With DFT (r2SCAN), we obtain for Ge1 Si5 Ta2 W1 (C2, #5) an a of 4.743 Å, a unit cell dimension b of 8.308 Å, a c of 6.543 Å, a D_calc of 9.774 g/cm3, a mean distance to the closest neighbouring atom of 2.553 Å and a β (conventional cell) of 90.15 °.
With DFT (r2SCAN), we obtain for TlSe-type InGaTe2 (-1% isotropic strain within the (110) plane) an a of 8.530 Å, a c of 6.717 Å, a D_calc of 5.977 g/cm3, a mean distance to the closest neighbouring atom of 2.824 Å, a shortest center-to-vertex distance in the In coordination polyhedron of 3.359 Å and a d_max from In to its first coordination shell of 3.601 Å.
With DFT (r2SCAN), we obtain for L12 PdCu3 (Pm-3m) (at 3 GPa) an a of 3.651 Å, a D_calc of 10.13 g/cm3, a mean distance to the closest neighbouring atom of 2.582 Å, a shortest center-to-vertex distance in the Cu coordination polyhedron of 2.582 Å, a d_max from Cu to its first coordination shell of 2.582 Å and a change in cell volume of -1.691 %. In the lab, PdCu3 (L1_2, Pm-3m) at ambient pressure shows a = 3.65 Å.
With DFT (r2SCAN), we obtain for Ac2 Mg1 O4 (I4/mmm, #139) an a of 3.954 Å, a c of 13.14 Å, a D_calc of 8.764 g/cm3 and a mean distance to the closest neighbouring atom of 2.213 Å.
Calculations on Ga2 Pt1 Rh1 Ti2 (P-6m2, #187) (+1.6% isotropic strain within the (0001) plane) with DFT (r2SCAN) yield an a of 4.458 Å, a c of 5.255 Å, a D_calc of 9.787 g/cm3, a mean distance to the closest neighbouring atom of 2.569 Å, a shortest center-to-vertex distance in the Ti coordination polyhedron of 2.558 Å and a d_max from Ti to its first coordination shell of 2.906 Å.
Calculations on Br1 H1 S1 Tl2 (P2_1/m, #11) (uniaxial strain ∥ [100]: -1%) with DFT (r2SCAN) yield an a of 6.551 Å, a unit cell dimension b of 4.676 Å, a c of 9.382 Å, a D_calc of 6.399 g/cm3, a mean distance to the closest neighbouring atom of 2.394 Å and a shortest center-to-vertex distance in the Tl coordination polyhedron of 3.095 Å.
With DFT (r2SCAN), we obtain for In5Al3P8 (R3m) an a of 4.059 Å, a c of 79.78 Å, a D_calc of 3.951 g/cm3 and a mean distance to the closest neighbouring atom of 2.452 Å.
With r2SCAN+D3(BJ), we obtain for HfSeTe (P3m1) (+3.6% uniaxial strain along [11-20]) an a of 3.871 Å, a c of 19.41 Å, a D_calc of 7.464 g/cm3, a mean distance to the closest neighbouring atom of 2.755 Å, a shortest center-to-vertex distance in the Te coordination polyhedron of 2.853 Å and a d_max from Te to its first coordination shell of 2.904 Å.
With DFT (r2SCAN), we obtain for NaHS (I4/m) (-1.2% biaxial strain in the (001) plane) an a of 7.219 Å, a c of 7.832 Å, a D_calc of 1.825 g/cm3, a mean distance to the closest neighbouring atom of 1.862 Å, a shortest center-to-vertex distance in the H coordination polyhedron of 1.355 Å and a d_max from H to its first coordination shell of 1.355 Å. Experiment gives unstrained NaHS (R-3m) a density of 1.79 g/cm³ (given as specific gravity).
With DFT (PBEsol), we obtain for cubic antiperovskite La3AlN an a of 5.032 Å, a D_calc of 5.966 g/cm3, a mean distance to the closest neighbouring atom of 2.724 Å and a mean La–neighbor distance (2 nearest neighbors) of 2.516 Å. Experiment gives it a = 5.09 Å (X-ray diffraction).
Calculations on Ac2 Lu2 S1 Te5 (Cm, #8) (-0.8% isotropic strain within the (010) plane) with DFT (r2SCAN) yield an a of 13.85 Å, a unit cell dimension b of 4.329 Å, a c of 10.89 Å, a D_calc of 7.500 g/cm3, a mean distance to the closest neighbouring atom of 2.988 Å and a shortest center-to-vertex distance in the Te coordination polyhedron of 2.922 Å.
With r2SCAN+rVV10, we obtain for Sn2O3 (R-3) (+2.4% biaxial strain in the (0001) plane) an a of 5.442 Å, a c of 20.06 Å, a D_calc of 5.529 g/cm3, a mean distance to the closest neighbouring atom of 2.097 Å, a shortest center-to-vertex distance in the Sn coordination polyhedron of 2.080 Å and a d_max from Sn to its first coordination shell of 2.165 Å.
Calculations on Zr2TiC3 (Immm) with DFT (r2SCAN) yield an a of 3.250 Å, a unit cell dimension b of 4.610 Å, a c of 9.735 Å, a D_calc of 6.066 g/cm3 and a mean distance to the closest neighbouring atom of 2.269 Å.
With r2SCAN+rVV10, we obtain for Ge1 O2 Sn1 (P4/nmm, #129) an a of 3.677 Å, a c of 9.096 Å, a D_calc of 6.030 g/cm3, a mean distance to the closest neighbouring atom of 2.136 Å, a shortest center-to-vertex distance in the Sn coordination polyhedron of 2.189 Å and a d_max from Sn to its first coordination shell of 2.189 Å.
Calculations on Rh1 Ru1 Si2 Sr2 (P-4m2, #115) with DFT (PBEsol) yield an a of 4.175 Å, a c of 7.735 Å, a D_calc of 5.363 g/cm3 and a mean distance to the closest neighbouring atom of 2.660 Å.
With DFT (r2SCAN), we obtain for Fe3 Ga1 (Immm, #71) an a of 3.073 Å, a unit cell dimension b of 4.026 Å, a c of 7.916 Å, a D_calc of 8.046 g/cm3, a mean distance to the closest neighbouring atom of 2.475 Å and a shortest center-to-vertex distance in the Fe coordination polyhedron of 2.456 Å.
Calculations on Ge1 S1 Y1 (P4/nmm, #129) with DFT (r2SCAN) yield an a of 3.769 Å, a c of 8.840 Å, a D_calc of 5.119 g/cm3 and a mean distance to the closest neighbouring atom of 2.728 Å.
With DFT (r2SCAN), we obtain for Mo1 Pt3 Zn2 (P4/mmm, #123) an a of 2.784 Å, a c of 11.23 Å, a D_calc of 15.48 g/cm3, a mean distance to the closest neighbouring atom of 2.701 Å and a mean Mo–neighbor distance (12 nearest neighbors) of 2.771 Å.
Calculations on Al5P2As2Sb (R3m) (at 6 GPa) with DFT (r2SCAN) yield an a of 3.931 Å, a c of 48.35 Å, a D_calc of 3.606 g/cm3, a mean distance to the closest neighbouring atom of 2.377 Å, a shortest center-to-vertex distance in the As coordination polyhedron of 2.403 Å and a d_max from As to its first coordination shell of 2.407 Å.
With hybrid DFT (HSE06), we obtain for TlInZnSiTe4 (I222) an a of 6.794 Å, a unit cell dimension b of 8.505 Å, a c of 8.561 Å, a D_calc of 6.197 g/cm3, a mean distance to the closest neighbouring atom of 2.768 Å and a shortest center-to-vertex distance in the Zn coordination polyhedron of 2.692 Å.
With DFT (r2SCAN), we obtain for Hf1 N6 Y4 Zr1 (C2/m, #12) (-2.4% isotropic strain within the (001) plane) an a of 5.689 Å, a unit cell dimension b of 9.900 Å, a c of 5.880 Å, a D_calc of 7.530 g/cm3, a mean distance to the closest neighbouring atom of 2.304 Å and a shortest center-to-vertex distance in the N coordination polyhedron of 2.257 Å.
Calculations on Hf1 O4 Sn1 (Cmmm, #65) (-1.5% isotropic strain within the (100) plane) with DFT (r2SCAN) yield an a of 6.813 Å, a unit cell dimension b of 6.717 Å, a c of 3.150 Å, a D_calc of 8.323 g/cm3, a mean distance to the closest neighbouring atom of 2.053 Å and a shortest center-to-vertex distance in the O coordination polyhedron of 2.048 Å.
With hybrid DFT (HSE06), we obtain for ZnMoO4 (P2/c) (+1.5% uniaxial strain along [001]) an a of 4.676 Å, a unit cell dimension b of 5.741 Å, a c of 4.927 Å, a D_calc of 5.658 g/cm3, a mean distance to the closest neighbouring atom of 1.839 Å and a shortest center-to-vertex distance in the O coordination polyhedron of 1.756 Å. Measurements on ZnMoO4 (P2/c) find a = 4.699, b = 5.749, c = 4.904 Å (powder X-ray diffraction, on the paper's own axes). Measurements on unstrained ZnMoO4 (P-1) find a density of 4.34 g/cm³.
With DFT (r2SCAN), we obtain for Cd4 S7 Se1 Zn4 (P3m1, #156) an a of 3.984 Å, a c of 26.48 Å, a D_calc of 4.629 g/cm3 and a mean distance to the closest neighbouring atom of 2.403 Å.